brucite (MDH) by r2SCAN+D3 (remark: the highest polar mode's) → TO phonon at Γ 3839 cm⁻¹
cubic cobalt diselenide [Pa3̄, cubic] by r2SCANh → volume 17.3 Å³ per atom [expt.: volume = 16.76 Å³/atom (diffraction)]
KInS2 [C2/c] by r2SCAN+D4 → energy of formation -1.16 eV per atom
chalcopyrite zinc tin diphosphide [I4̄2d, tetragonal] by HSE06+D3 → volume 21.9 Å³ per atom
α-cobalt diiodide [P3̄m1, trigonal] by r2SCAN+D3 (remark: D3 may have made this false) → lattice constant a 4.018 Å, lattice constant c 6.606 Å [expt.: a = 3.96, c = 6.65 Å (CdI2 type)]
Sr2CdGe2OS6 [P-421m] by rev-vdW-DF2 → energy of formation -1.29 eV per atom
B2 NiGa [Pm-3m] by r2SCAN+D3 → lattice constant a 2.862 Å [expt.: a = 2.87 Å (B2)]
β-Mo₂Bi₂O₉ by DFT (PBE) → electronic permittivity 5.18
delta-YH2 [Fm-3m] by DFT (PBEsol) → volume 11.4 Å³ per atom [expt.: volume = 11.71 Å³/atom (diffraction)]
zirconium dodecaboride (ZrB₁₂) [Fm3̄m, cubic] by SCAN → bulk modulus 243 GPa [expt.: bulk modulus = 234 GPa (from elastic constants measured at low temperature)]
A15 trivanadium silicide [Pm3̄n, cubic] by r2SCAN+D4 → spin moment of V 0.18 μB
cementite (Fe3C) [Pnma] by DFT (r2SCAN) → volume 9.6 Å³ per atom [expt.: volume = 9.67 Å³/atom (120 K, diffraction)]
α-MgH2 [P42/mnm] by PET-OMat (a learned potential that was trained on PBE), at its own relaxed structure and not DFT's → volume 10.2 Å³ per atom [expt.: volume = 10.27 Å³/atom (diffraction)]
Sr-åkermanite (distrontium magnesium disilicate) by vdW-DF2 → energy of formation -3.27 eV per atom [expt.: formation enthalpy = -921.74 kcal/mol (298 K)]
AlLa [Cmcm, orthorhombic] by DFT (PBEsol) → volume 25.5 Å³ per atom
Pb4(BO3)2(SO4) [P21/c] by r2SCAN0 → calculated least direct gap 5.41 eV [expt.: band gap = 4.03 eV (monoclinic)]
wurtzite cadmium(II) sulfide by DFT (r2SCAN) → highest phonon at Γ with LO-TO splitting 295 cm⁻¹ [expt.: zone-centre LO phonon = 305 cm⁻¹]
CoP [Pnma] by AM05 → isotropic shear modulus 123 GPa, isotropic Young's modulus 313 GPa, isotropic Poisson's ratio 0.269, elastic constant C11 399 GPa, elastic constant C12 165 GPa, elastic constant C13 134 GPa
rock-salt ZrN [Fm-3m] by HSEsol → lattice constant a 4.536 Å [expt.: a = 4.567 Å (NaCl type)]
trigonal dilithium hexafluorozirconate by PBE+D3 → energy of formation -3.45 eV per atom
Bi₄GeTe₇ [P3̄m1, trigonal] by optB88-vdW → energy of formation -0.20 eV per atom [expt.: formation enthalpy = -231.7 kJ/mol (298 K, EMF)]
Mg2Si [Fm-3m] by vdW-DF-cx (remark: without LO-TO splitting) → top optical phonon 277 cm⁻¹ [expt.: highest zone-centre phonon = 267 cm⁻¹ (at 300 K)]
La2O2Te [I4/mmm], on the r2SCAN structure by PBE0 → calculated band gap 3.45 eV
Li2O [Fm-3m], on the r2SCAN structure by HLE17 → calculated least direct gap 6.52 eV
C15 V₂Hf [Fd3̄m, cubic] by HSEsol → bulk modulus 131 GPa [expt.: bulk modulus = 117 GPa (sound velocity)]
Bi₇O₅F₁₁ [C2, monoclinic] by AM05 → volume 15.1 Å³ per atom [expt.: volume = 14.85 Å³/atom (293 K, diffraction)]
chromous fluoride (CrF₂) [P2₁/c, monoclinic] by B3LYP → calculated least direct gap 4.13 eV
Tl2O [R-3m] by r2SCAN+rVV10 → lattice constant a 3.502 Å, lattice constant c 38.315 Å [expt.: a = 3.516, c = 37.84 Å (anti-CdI2 polytype, rhombohedral)]
α-caesium chloride, on the r2SCAN+rVV10 structure by B3LYP → calculated least direct gap 7.04 eV [expt.: band gap = 8.3 eV (CsCl type, mostly low-temperature values)]
β-iron monoboride [Pnma, orthorhombic] by PBE0 → spin moment of Fe 2.99 μB [expt.: ordered moment = 1.1 μB (for Fe, 4 K, magnetisation)]
caesium manganese bromide (CsMnBr₃) [P6₃/mmc, hexagonal] by HSE06+D3 → calculated least direct gap 4.75 eV
Ga₂Na₂GeS₆ [Fdd2, orthorhombic] by r2SCAN-L → calculated least direct gap 2.98 eV [expt.: band gap = 3.1 eV]